Calculations on antiperovskite SnSc₃C with DFT-r2SCAN yield a cell volume per atom of 18.5 Å3/atom.
With r2SCAN+U, we obtain for V₃Ni₃Li₄Sb₂O₁₆ [Cm] a ΔH_f of -2.01 eV/atom.
With DFT-r2SCAN, we obtain for LiMg₄ScP₄O₁₆ [P-1] a bulk modulus B_0 of 65 GPa.
With DFT-r2SCAN, we obtain for a neutral oxygen-site vacancy in orthorhombic perovskite ZrSrO₃ [Pnma] (oxygen chemical potential at its upper limit) a formation energy of 7.10 eV.
With DFT-r2SCAN, we obtain for Sn₃Au₈Sr₃ [Pnnm] a G of 23 GPa and a Young's modulus of 62 GPa.
With r2SCAN+rVV10, we obtain for CoSb16Si15Te48 [R3] a density ρ of 5.54 g/cm^3, an E_hull (compound itself excluded from the hull) of 14 meV/atom, a cohesive energy of the solid of 3.15 eV/atom and a DOS(E_F) of 0.13 per eV per atom.
With DFT-r2SCAN, we obtain for the Pt₂Mn (112) surface [I4₁/amd] a vacuum work function of 4.72 eV.
Calculations on the (01-18) surface of Ti5Sn2N3 [R-3m] with r2SCAN+rVV10 yield a vacuum work function of 3.54 eV.
Calculations on the Ni₅SiB (101) surface [P4/nbm] (NM calculation) with DFT-r2SCAN yield a surface energy of 2.28 J m⁻².
With DFT-r2SCAN, we obtain for Hf36NiSi17C18 [P-6m2] a net magnetization of 0.00 Bohr magnetons per atom.
Calculations on MgMn2O4 [I41/amd] with r2SCAN+U yield a bulk modulus B_0 of 145 GPa. In experiments on MgMn2O4 (tetragonal spinel, I41/amd), the bulk modulus is 155.1 GPa (high-pressure synchrotron powder XRD).
Calculations on the Cu₃AsS₄ (110) surface [P-43m] with DFT-r2SCAN yield a vacuum work function of 5.44 eV.
With DFT-r2SCAN, we obtain for a neutral Se vacancy in Y5PdSe4 [C2/m] a ΔM_tot per vacancy of 0.00 μB.
With DFT-r2SCAN, we obtain for Sr3In3Ga2 [Cmcm] an average energy of a set of vacancies of 1.23 eV.
Calculations on the ZnSc₂N (10-10) surface [P6₃/mmc] with DFT-r2SCAN yield a surface energy of 1.04 J m⁻².
Calculations on titanium incorporated on the magnesium sublattice in Mg₄Se₃S [R3m] with the study of a defect in HSE06 (with r2SCAN+rVV10's lattice and size correction) yield a donor level below the CBM (HSE06) of 1.73 eV and a deepest defect energy level above the VBM or below the CBM, whichever is closer (DFT-HSE06) of 1.73 eV.
Calculations on the (123) surface of LiTa5Ru6 [Immm] with DFT-r2SCAN yield a surface energy of 2.45 J m⁻².
Calculations on La₂GeS₅ [P2₁/c] with DFT-r2SCAN yield an ε_∞ (r2SCAN) of 6.53.
With r2SCAN+rVV10, we obtain for Pb₃GeO₅ [P2₁] a ΔH_f of -1.51 eV/atom.
With DFT-HSE06, we obtain for SnMgCu₂Te₄ [I-42m] a cell volume per atom of 30.2 Å3/atom.
With DFT-r2SCAN, we obtain for Ca2PN3 [Cmce] a cell volume per atom of 12.5 Å3/atom.
Calculations on HfSnTe4 [Cmc21] with vdW-DF3-opt2 yield a net magnetization of 0.00 Bohr magnetons per atom.
With RPA, on RPBE's structures, we obtain for the (101) surface of SrRh3Si2 [Imma] a H adsorption energy (RPA) of -0.72 eV.
Calculations on TiMn2B4 [Immm] with DFT-r2SCAN yield a ΔH_f of -0.71 eV/atom.